* PdNiSi₂ [Pmmn], (010) surface plane, d_slab = 8.2 Å: DFT (PBEsol) electronic DOS in a window of about ±0.2 eV centered on the Fermi energy 0.290 states/eV per atom
* GaInO₃ [R3̄], (0001) surface plane, d_slab = 18.8 Å: DFT-LDA (remark: doubtful: it includes the strain energy of another functional's geometry) surface formation energy 1.42 J m⁻²
* hexagonal close-packed Y, (101̄0) surface plane, d_slab = 9.3 Å: r2SCAN meta-GGA electronic DOS in a window of about ±0.2 eV centered on the Fermi energy 1.736 states/eV per atom
* MoFeCuMg [P4mm]: RPBE electronic DOS in a window of about ±0.2 eV centered on the Fermi energy 0.637 states/eV per atom, Fermi velocity averaged over the Fermi surface 3.547 10⁵ m/s, spin polarisation in the vicinity of the Fermi level -31.66 %, maximum local spin moment 2.436 Bohr magnetons
* Mg₅Zn₂O₇ [C2/m], point defect V_O× (next to 3 Mg and 3 Zn), 56-atom host supercell: DFT (PBEsol) calculated largest energy gap near the Fermi level 2.290 eV, calculated ε(lowest unoccupied) − ε(highest occupied) 2.290 eV
* 2H-SiC [P6₃mc]: DFT (PBEsol) average high-frequency dielectric constant 7.103, long-wavelength index of refraction (isotropic average) 2.665, extraordinary minus ordinary refractive index 0.070 [experiment: electronic permittivity 6.84 (along c, long-wavelength limit of Cauchy fit to measured indices), refractive index 2.6686 (2H, at 500 nm); SiC (α (4H or 6H)): size of the birefringence 0.043 (single crystal, at 589 nm)]
* AuYS₂ [P3m1], (112̄0) surface plane, d_slab = 8.8 Å: revPBE (remark: doubtful: it includes the strain energy of another functional's geometry) surface formation energy 0.19 J m⁻²
* VCl₃ [R3̄], 2D slab, 1 layer thick: revPBE electronic DOS in a window of about ±0.2 eV centered on the Fermi energy 0.994 states/eV per atom, spin polarisation in the vicinity of the Fermi level 100 %, maximum local spin moment 1.820 Bohr magnetons
* 3R-NbS₂, 2D slab, 3 monolayers: rev-vdW-DF2 electronic DOS in a window of about ±0.2 eV centered on the Fermi energy 0.884 states/eV per atom
* orthorhombic tridymite (SiO₂) [C222₁], (110) surface plane, d_slab = 4.4 Å: PBE+D3(BJ) CBM depth below vacuum 3.01 eV [experiment: SiO2 (phase not stated): electron affinity 0.9 eV]
* BaSnHfZrO₆ [Fmm2]: revPBE (remark: doubtful: it includes the strain energy of another functional's geometry) enthalpy of mixing ΔH_mix from the Pmm2 end members BaSnZr₂O₆ and BaSnHf₂O₆ 0.349 meV/atom
* PdAsSe [P2₁3], (110) surface plane, d_slab = 8.6 Å: WC (remark: doubtful: it includes the strain energy of another functional's geometry) surface formation energy 0.92 J m⁻²